DFT results

[r²SCAN+rVV10] Mg2CdTe3 [P42/mnm]: calculated bandgap = 2.48 eV
[DFT-HSE06] AgAlS2 [Pna21]: calculated smallest direct band-gap energy Eg,dir = 3.31 eV, D_calc = 3.84 g cm⁻³, ΔE vs. competing phases = -92 meV per atom; vs experiment: AgAlS2 (I-42d): band gap = 3.13 eV (single crystal, room-temperature gap); AgAlS2 (chalcopyrite, I-42d): density = 3.94 g/cm³
[the study of doping limits (r²SCAN+rVV10, against HSE06's band edges)] Al3SbTe3 [P21]: E_pin(p-type) − E_VBM = 0.37 eV, n-type doping limit below the CBM = 0.64 eV, lower of the two doping limits, each measured into the gap from its band edge = 0.37 eV
[DFT-r2SCAN] Rb2Mg3Mo6O16 [P-3m1]: degree of elongation of the equilibrium particle shape = 1, Wulff shape flatness = 4.14, largest {hkl} Wulff area fraction = 67 %, area-averaged γ of the equilibrium crystal shape (ECS) = 0.57 J/m2, formation energy of a 5-nanometer particle = -2.192 eV/atom, equilibrium morphology sphericity = 0.67
[the study of adsorption in BEEF-vdW (on RPBE's structures)] C3ScTa2 [Immm], (103) surface, slab: large: standard deviation of the hydrogen adsorption energy over the BEEF-vdW ensemble = 0.11 eV
[DFT-r2SCAN] Be2SnGeP4 [I-4]: average volume per atom = 18.7 A^3/atom
[DFT-r2SCAN] BaIr4Sb12 [Im-3]: D_calc = 9.35 g cm⁻³, ΔE vs. competing phases = 53 meV per atom, cohesive energy Ec = 4.05 eV/atom, DOS at EF = 0.67 per eV per atom
[r²SCAN+rVV10] C16Hf16Sb8Ta4Tl [R3m]: magnetization M = 0.00 μ_B/atom